{"formula": "Sc2Cu8Be9", "sg": "R-3m", "xc": "r2SCAN", "E_form [eV atom⁻¹]": -0.2}
{"formula": "Be7BP3", "sg": "#38", "xc": "r2SCAN", "magnetic moment [μB/atom]": 0.0}
{"formula": "Cs2NaAgBr6", "sg": "#87", "xc": "HSE06", "theoretical smallest direct gap [eV]": 0.71}
{"formula": "BaTiOF4", "sg": "#57", "xc": "r2SCAN", "V/N [Å³/atom]": 14, "experiment": "volume = 14.02 Å³/atom (diffraction)"}
{"formula": "defect chalcopyrite MgGa2Se4", "xc": "HSE06+D3", "theoretical smallest direct gap [eV]": 3.06, "density [g/cm3]": 4.70, "energy relative to the most stable decomposition products [meV per atom]": 9, "experiment": "band gap = 2.96 eV (defect chalcopyrite-like, tetragonal, powder, 300 K, UV-Vis-NIR diffuse reflectance)"}
{"formula": "rock-salt LaAs", "sg": "Fm-3m", "case": "temperature: 800", "xc": "PET-MAD, by classical dynamics at 300 K", "coefficient of linear thermal expansion (CLTE) at 300 K from MD simulations using a universal machine-learning potential [ppm/K]": 13.8}
{"formula": "BaMgSnS4", "sg": "#40", "xc": "r²SCAN+rVV10", "magnetic moment [μB/atom]": 0.0}
{"formula": "Ba2OClF", "sg": "#67", "xc": "r²SCAN+rVV10", "magnetic moment [μB/atom]": 0.0}
{"formula": "Y2NiSi3", "sg": "P6/mmm", "xc": "r2SCAN", "V/N [Å³/atom]": 18}
{"formula": "K2RuTaO6", "sg": "Fm-3m", "xc": "HSE06", "V/N [Å³/atom]": 12}
{"formula": "Ti2MnFeCo4", "sg": "#160", "xc": "r2SCAN", "density [g/cm3]": 7.37, "energy relative to the most stable decomposition products [meV per atom]": 107, "cohesion energy [eV atom⁻¹]": 4.77, "total DOS at the Fermi energy [per eV per atom]": 0.47}
{"formula": "K3Ag2Te2Cl", "sg": "#166", "xc": "r²SCAN+rVV10", "incompressibility [GPa]": 26}